First-principles data

At the PBE+D2 level, MnPS3 (space group C2/m) shows a net spin moment of 0.00 μB per atom.
At the DFT-LDA level, LuFeTe3 (space group Pm-3m) (remark: doubtful) shows a net spin moment of 0.33 μB per atom.
Measurements on Fe0.5Pd0.5 (alloy, Fm-3m) find a saturation moment per atom of 1.586 μB. At the DFT (PBEsol) level, FePd (space group Pm-3m, No. 221) (remark: not the ground state) shows a net spin moment of 1.71 μB per atom.
According to DFT (PBE), SnZnCr4C2 (space group P-6m2, No. 187) has a net spin moment of 0.14 μB per atom.